DFT results

thallium aluminum telluride Tl2Al4Te9 in P4/m / r²SCAN+rVV10 / volume 31.7 Å³/atom
Sr2SeS in R-3m / DFT-r2SCAN / volume 29.2 Å³/atom
bismuth rhenium oxide BiRe2O6 in C2/c / DFT-PBE / volume 12.5 Å³/atom
lithium germanide Li5Ge2 in R-3m / DFT-r2SCAN / volume 14.8 Å³/atom
SbAsP2 in P212121 / r²SCAN+rVV10 / volume 23.8 Å³/atom
hafnium(IV) oxide in P-43m / DFT-HSE06 / volume 10.9 Å³/atom; vs experiment: HfO2 (P21/c): volume 11.53 Å³/atom (diffraction)
lutetium yttrium oxide Lu5YO9 in Cm / DFT-r2SCAN / volume 13.0 Å³/atom
copper cadmium gallium telluride CuCd2GaTe4 in I-42m / r²SCAN+rVV10 / volume 30.6 Å³/atom
LaTh2PS4 in Pna21 / r²SCAN+rVV10 / volume 23.6 Å³/atom
cesium hexaiodotitanate in Fm-3m / rev-vdW-DF2 / volume 41.1 Å³/atom
Li8Sb2O9 in C2/m / DFT-r2SCAN / volume 9.5 Å³/atom
copper sulfide Cu4S5 in P63/mmc / DFT-r2SCAN / volume 17.0 Å³/atom
EuIr3P in I4/mmm / DFT-r2SCAN / volume 17.0 Å³/atom
GdPdAl2 intermetallic in Cmcm / DFT-r2SCAN / volume 19.2 Å³/atom
NiPd6Zn2Tl intermetallic in P4/nmm / DFT-r2SCAN / volume 14.8 Å³/atom
lithium thallium indium fluoride LiTl2InF6 in Fm-3m / r²SCAN+rVV10 / volume 14.4 Å³/atom
cesium manganese iron oxide Cs3MnFe2O6 in I-42d / r²SCAN+U / volume 18.2 Å³/atom
AcAsOSe2 in P21/m / DFT-r2SCAN / volume 25.1 Å³/atom
(C12H8Cl)Cl in P21 / r²SCAN+D4 / volume 11.0 Å³/atom
silver barium yttrium sulfide AgBaYS3 in Cmcm / DFT-PBE / volume 24.6 Å³/atom
Fe6CN in P312 / DFT-r2SCAN / volume 10.2 Å³/atom
potassium thallium chloride KTl3Cl4 in P4/mmm / r²SCAN+rVV10 / volume 27.0 Å³/atom
Mn6Ge11O28 in P-1 / r²SCAN+U / volume 10.8 Å³/atom
diiron trioxide in P42/ncm / r²SCAN+U / volume 16.0 Å³/atom; vs experiment: Fe2O3 (R-3c): volume 10.06 Å³/atom (diffraction)
calcium manganese antimonide CaMnSb2 in P4/nmm / DFT-r2SCAN / volume 26.1 Å³/atom
KCoAsO4 in R-3 / r²SCAN+U+rVV10 / volume 14.9 Å³/atom
potassium sodium aluminum hydride K2NaAlH5 in C2 / DFT-r2SCAN / volume 14.8 Å³/atom
BaAuPb intermetallic in P63/mmc / DFT-r2SCAN / volume 33.0 Å³/atom
Pb2MgTeO6 in Fm-3m / DFT-r2SCAN / volume 12.7 Å³/atom; vs experiment: volume 12.79 Å³/atom (diffraction)
sodium hafnium selenide Na2HfSe3 in C2/m / HSE06+D3 / volume 22.2 Å³/atom
potassium bismuth telluride KBi2Te3 in P-3m1 / DFT-r2SCAN / volume 36.6 Å³/atom
lithium aluminum silicide Li5AlSi in R3m / DFT-PBE / volume 15.4 Å³/atom